DFT results

Rb2NiPdF6 (Fm-3m, no. 225) by r2SCAN+U => atomic volume 14.7 Å³/atom
K3B6O10Br (R3m) by r²SCAN => atomic volume 13.1 Å³/atom; vs observed: volume = 13.12 Å³/atom (296 K, diffraction)
BaPbGa2S6 (P1) by r²SCAN => atomic volume 25.4 Å³/atom
pseudobrookite-type MgTi2O5 by r²SCAN => atomic volume 11.3 Å³/atom; vs observed: volume = 11.37 Å³/atom (diffraction)
WO2F2 (Pmc21, no. 26) by HSE06+D3 => atomic volume 18.9 Å³/atom
NiIr (P63/mmc, no. 194) by r²SCAN => atomic volume 12.7 Å³/atom
NaHSO4 (P1, no. 1) by r²SCAN => atomic volume 11.3 Å³/atom
AlPO4 (Cmcm) by PBE0 => atomic volume 9.7 Å³/atom; vs observed: AlPO4 (P3221): volume = 12.88 Å³/atom (298 K, diffraction)
CdI2-type MgBr2 by vdW-DF3-opt2 => atomic volume 26.4 Å³/atom
K2S2O7 (Cm, no. 8) by PBE => atomic volume 18.7 Å³/atom; vs observed: K2S2O7 (C2/c): volume = 14.95 Å³/atom (diffraction)
Cr2GeC MAX phase by r²SCAN => atomic volume 11.9 Å³/atom
Na5CoO4 (C2, no. 5) by r²SCAN => atomic volume 13.5 Å³/atom; vs observed: Na5CoO4 (Pbca): volume = 14.00 Å³/atom (diffraction)